Q: What does LDA give for AsTaO₂Se₂ (Cmmm, no. 65) (on the lattice of VTaO2Se2)?
A: The computed band gap is 0.00 eV.

Task: estimate the GW (G0W0@PBE) result for HfSiO₄ (Cmmm, no. 65) (at 3 GPa).
Answer: computed band gap 3.79 eV
Measurements on HfSiO4 (amorphous) at ambient pressure find a band gap of 6.0 eV.

Q: What does LDA give for wurtzite MgTe?
A: The computed band gap is 2.27 eV.
Experiment gives it a band gap of 3.49 eV (β, wurtzite, direct).

Q: What does LDA give for VGe₃ (Pm3̄n, no. 223) (+2.4% uniaxial strain along [111], other dimensions held)?
A: The computed band gap is 0.00 eV.

Task: estimate the GGA-PBEsol result for HfZrS4 (P21/m).
Answer: computed band gap 0.83 eV

Q: What does HSE give for ScNbO₄ (P4̄m2, no. 115)?
A: The computed band gap is 3.34 eV.
In the lab, ScNbO4 (monoclinic wolframite-type, P2/c) shows a band gap of 4.8 eV (powder, UV-vis diffuse reflectance).

Task: estimate the HSE06@PBE result for a sheet of Hf2Pt2Se3S5.
Answer: computed band gap 1.57 eV

Q: What does PBE+rVV10L give for MoZr₂N₃ (P3̄m1, no. 164) (on the lattice of HfZr2N3)?
A: The computed band gap is 0.00 eV.

Q: What does LDA give for Sn₂Pb₃Si₃ (Pm, no. 6)?
A: The computed band gap is 0.00 eV.

Task: estimate the GGA-PBE result for CrPtS4 (P2/m) (-1.5% uniaxial strain along [001]).
Answer: computed band gap 0.00 eV

Q: What does HSEsol give for ScInO₃ (R32, no. 155) (at 8 GPa)?
A: The computed band gap is 4.64 eV.

Task: estimate the LDA result for ordered GaAs₀.₈₇₅P₀.₁₂₅ (P3m1, no. 156) (-0.8% biaxial strain in the (0001) plane).
Answer: computed band gap 0.66 eV

Task: estimate the WC result for AgIn₄ (C2/m, no. 12).
Answer: computed band gap 0.00 eV

Q: What does GW (G0W0@LDA) give for InAlPAs (P3m1) (-1.6% biaxial strain in the (0001) plane)?
A: The computed band gap is 0.85 eV.

Q: What does rev-vdW-DF2 give for ordered GaP₀.₂Sb₀.₈ (P4/mmm, no. 123)?
A: The computed band gap is 0.00 eV.

Task: estimate the GGA-PBEsol result for HfTiV₂N₄ (P2/m, no. 10) (+1% biaxial strain in the (001) plane).
Answer: computed band gap 0.00 eV

Q: What does PBE+D3(BJ) give for TiSnSe4 (P-3m1) (+0.5% biaxial strain in the (0001) plane)?
A: The computed band gap is 0.00 eV.

Q: What does mBJ give for ordered Ge₀.₅Si₀.₅O₂ (P2, no. 3)?
A: The computed band gap is 6.58 eV.

Q: What does PBE0 give for alpha-V₂O₅ (+0.5% biaxial strain in the (100) plane)?
A: The computed band gap is 4.13 eV.
In the lab, unstrained V2O5 (orthorhombic alpha-V2O5, Pmmn) shows an optical gap of 2.47 eV (powder, UV-Vis absorption).

Task: estimate the GGA-PBEsol result for Sr₂MnFeO₆ (P4/mmm, no. 123) (+1.6% biaxial strain in the (100) plane).
Answer: computed band gap 0.00 eV

Q: What does GGA-PBEsol give for Co₂InAs (P2₁, no. 4) (on the lattice of Co2InSb)?
A: The computed band gap is 0.00 eV.

Task: estimate the GW (G0W0@PBEsol) result for ordered InSe₀.₅S₀.₅ (P6̄m2, no. 187).
Answer: computed band gap 1.04 eV

Q: What does HSE give for Ge5SSeTe3 (I4mm)?
A: The computed band gap is 0.59 eV.

Task: estimate the HSE result for BaInO₂I (Cmcm, no. 63).
Answer: computed band gap 3.80 eV

Q: What does HSE06@PBE give for a 2D form of ordered GaSe₀.₅S₀.₅?
A: The computed band gap is 3.21 eV.

Task: estimate the GGA-PBEsol result for HfCo₆Ge₄Si₂ (P6̄m2, no. 187).
Answer: computed band gap 0.00 eV

Q: What does r²SCAN give for Al4P2AsSb (Pmm2) (-3% biaxial strain in the (010) plane)?
A: The computed band gap is 0.44 eV.

Q: What does HSE give for ordered HgS₀.₂₅Se₀.₇₅ (P3m1, no. 156)?
A: The computed band gap is 0.00 eV.

Q: What does GFN1-xTB (tight binding) give for cubic diamond (C) (+2% biaxial strain in the (110) plane)?
A: The computed band gap is 5.45 eV.
Measurements on unstrained C (diamond, Fd-3m) find a band gap of 5.33 eV (298 K).

Q: What does B3LYP give for ScH₃O₃ (P6₃/m, no. 176)?
A: The computed band gap is 6.56 eV.

Q: What does GW (G0W0@PBE) give for ordered Hf₀.₅Zr₀.₅O₂ (P4̄m2, no. 115) (+3% uniaxial strain along [110])?
A: The computed band gap is 5.53 eV.

Q: What does GGA-PBEsol give for CoB (Pnma, no. 62) (at 5 GPa)?
A: The computed band gap is 0.00 eV.
Experiment gives CoB (Pnma) at ambient pressure a band gap of 0 eV (a metal, no gap).